DFT results

When W2NiPt (space group I4/mmm) is calculated with DFT (r2SCAN), the cell volume per atom is 14.3 A^3/atom.

When lead magnesium sulfide (PbMg2S3) (space group P3m1) is calculated with DFT (r2SCAN), the cell volume per atom is 26.2 A^3/atom.

We ran rev-vdW-DF2 on hafnium vanadium sulfide (Hf2VS6) (space group R-3) and found that its cell volume per atom is 20.3 A^3/atom.

We ran DFT-PBEsol on C15 LaNi2 (space group Fd-3m) and found that its cell volume per atom is 15.8 A^3/atom. As measured, it has a volume of 16.29 Å³/atom (diffraction).